Calculated properties

compound, space group, case, method, remark, result, expt.
PbHgMn4, "P-6m2, No. 187", -2.4% biaxial strain in the (10-10) plane, WC, -, density of states N(E) averaged over approximately E_F ± 0.2 eV 0.948 states/eV per atom; spin polarisation near the Fermi level 16.12 %; largest local magnetic moment (spin contribution) 3.293 Bohr magnetons, -
La3Pb, Pm-3m, -, LDA, -, density of states N(E) averaged over approximately E_F ± 0.2 eV 1.321 states/eV per atom, -
vanadium dioxide(R), -, -, LDA, -, density of states N(E) averaged over approximately E_F ± 0.2 eV 0.587 states/eV per atom; spin polarisation near the Fermi level 70.81 %; largest local magnetic moment (spin contribution) 0.922 Bohr magnetons, -
W3Ta3N4, "P4mm, No. 99", -, PBE, -, density of states N(E) averaged over approximately E_F ± 0.2 eV 0.282 states/eV per atom, -
Ni3Co3Cu2, "P-4m2, No. 115", -, PBE, -, density of states N(E) averaged over approximately E_F ± 0.2 eV 1.278 states/eV per atom; spin polarisation near the Fermi level -74.83 %; largest local magnetic moment (spin contribution) 1.752 Bohr magnetons, -
AlCuRu2, "Pmn21, No. 31", -, r2SCAN, -, density of states N(E) averaged over approximately E_F ± 0.2 eV 0.860 states/eV per atom, -
tantalum carbide (TaC), "P3m1, No. 156", -, revPBE, -, density of states N(E) averaged over approximately E_F ± 0.2 eV 0.450 states/eV per atom, -
RuNiAl2, Pmn21, -, PBEsol, -, density of states N(E) averaged over approximately E_F ± 0.2 eV 0.599 states/eV per atom, -
FeNi, "R-3m, No. 166", -, PBE, -, density of states N(E) averaged over approximately E_F ± 0.2 eV 0.904 states/eV per atom; Fermi-surface average of v_F 3.494 10⁵ m/s; spin polarisation near the Fermi level -60.87 %; largest local magnetic moment (spin contribution) 2.526 Bohr magnetons, "Fe0.5Ni0.5 (alloy, Fm-3m): ordered moment 2.54 μB (single crystal, for Fe, 300 K, disordered, neutron scattering)"
VMoS2Te2, P-6m2, -, r²SCAN+rVV10, -, density of states N(E) averaged over approximately E_F ± 0.2 eV 0.454 states/eV per atom; spin polarisation near the Fermi level 10.24 %; largest local magnetic moment (spin contribution) 1.253 Bohr magnetons, -
NbZrSi2, "Pmmm, No. 47", at 2.5 GPa, PBE, -, density of states N(E) averaged over approximately E_F ± 0.2 eV 0.560 states/eV per atom, -
indium antimonide (InSb), "R-3m, No. 166", -, PBE, -, density of states N(E) averaged over approximately E_F ± 0.2 eV 0.597 states/eV per atom; Fermi-surface average of v_F 11.21 10⁵ m/s, -
WAsI, P-6m2, at 3 GPa, revPBE, -, density of states N(E) averaged over approximately E_F ± 0.2 eV 0.697 states/eV per atom, -
ZrW3TiC5, R3m, +2.4% biaxial strain in the (0001) plane, PBE, -, density of states N(E) averaged over approximately E_F ± 0.2 eV 0.394 states/eV per atom, -
CsCl-type PdMg, -, -, PBE, -, "density of states N(E) averaged over approximately E_F ± 0.2 eV 0.429 states/eV per atom; direction-averaged Drude plasma frequency 7.501 eV; bulk resistivity × MFP, directional mean 8.224 10⁻¹⁶ Ω m²", -
indium bismuthide (InBi), "P4/nmm, No. 129", -, PBE+D3(BJ), doubtful, density of states N(E) averaged over approximately E_F ± 0.2 eV 0.295 states/eV per atom, -
Cr2MnPt3Ni2, Cmmm, -, LDA, not the ground state, density of states N(E) averaged over approximately E_F ± 0.2 eV 1.562 states/eV per atom; spin polarisation near the Fermi level 31.53 %; largest local magnetic moment (spin contribution) 1.854 Bohr magnetons, -
IrZr, "Pm-3m, No. 221", -, LAK, doubtful, density of states N(E) averaged over approximately E_F ± 0.2 eV 1.006 states/eV per atom; Fermi-surface average of v_F 5.139 10⁵ m/s, -
bcc tungsten, -, -, PBEsol+SOC, -, density of states N(E) averaged over approximately E_F ± 0.2 eV 0.413 states/eV per atom; Fermi-surface average of v_F 7.832 10⁵ m/s; Hill-averaged shear modulus G_H 157.4 GPa; isotropic Young's modulus in the Voigt–Reuss–Hill (VRH) scheme 405.9 GPa; elastic modulus C11 535.3 GPa; elastic modulus C12 213.5 GPa, "shear modulus 161 GPa (approximate value), Young's modulus 410 GPa (bcc, 293 K), C11 522.4 GPa (single crystal, 300 K), C12 203 GPa (cubic, single crystal, 298 K)"
NbZrN2, "P-6m2, No. 187", +0.5% biaxial strain in the (0001) plane, WC+SOC, -, density of states N(E) averaged over approximately E_F ± 0.2 eV 0.397 states/eV per atom; Fermi-surface average of v_F 4.211 10⁵ m/s, -
Fe2LaCaO6, "Fm-3m, No. 225", -, r2SCAN, -, density of states N(E) averaged over approximately E_F ± 0.2 eV 0.241 states/eV per atom; spin polarisation near the Fermi level -19.89 %; largest local magnetic moment (spin contribution) 3.475 Bohr magnetons, -
silicon disulfide (SiS2), "P63/mmc, No. 194", -, PBE+D3(BJ), -, density of states N(E) averaged over approximately E_F ± 0.2 eV 0.135 states/eV per atom; relative energy vs. the Ibam polymorph 484.3 meV per atom, -
VTiSi4, "F222, No. 22", +2% biaxial strain in the (100) plane, PBE, -, density of states N(E) averaged over approximately E_F ± 0.2 eV 0.383 states/eV per atom; energy difference ΔE with respect to the unstrained lattice 12.90 meV per atom; average in-plane stress (tensile positive) 7.007 GPa, -
ZrHfCo4Si4, "C2/m, No. 12", +3% uniaxial strain along [100], PBE, -, density of states N(E) averaged over approximately E_F ± 0.2 eV 0.493 states/eV per atom; energy difference ΔE with respect to the unstrained lattice 9.646 meV per atom; uniaxial tensile stress (negative in compression) 7.702 GPa, -
Ge5C3, "P3m1, No. 156", -, vdW-DF-cx, -, density of states N(E) averaged over approximately E_F ± 0.2 eV 0.194 states/eV per atom, -
InAlPSb, R3m, -, SCAN, -, density of states N(E) averaged over approximately E_F ± 0.2 eV 0.044 states/eV per atom, -
PdAgCu2, P4/mmm, -, PBE, -, density of states N(E) averaged over approximately E_F ± 0.2 eV 0.292 states/eV per atom, -
Sn2Ni2Cu3Ag, "Pm, No. 6", +1% biaxial strain in the (001) plane, PBE, -, density of states N(E) averaged over approximately E_F ± 0.2 eV 0.433 states/eV per atom, -
In2CdGeO6, "P-6m2, No. 187", -, PBE, -, density of states N(E) averaged over approximately E_F ± 0.2 eV 0.081 states/eV per atom, -
InAg2Au, "P3m1, No. 156", -, r2SCAN, -, density of states N(E) averaged over approximately E_F ± 0.2 eV 0.209 states/eV per atom; Fermi-surface average of v_F 11.93 10⁵ m/s, -
WTaSe4, "P-6m2, No. 187", +1.5% biaxial strain in the (0001) plane, LDA, -, density of states N(E) averaged over approximately E_F ± 0.2 eV 0.439 states/eV per atom, -
Cu2Sb2Se5, -, "two-dimensional crystal, -1% biaxial strain in its plane", PBE, -, density of states N(E) averaged over approximately E_F ± 0.2 eV 0.613 states/eV per atom; energy difference ΔE with respect to the unstrained lattice 1.551 meV per atom; mean in-plane stress (σ_xx + σ_yy)/2 (negative in compression) -1.505 N/m, -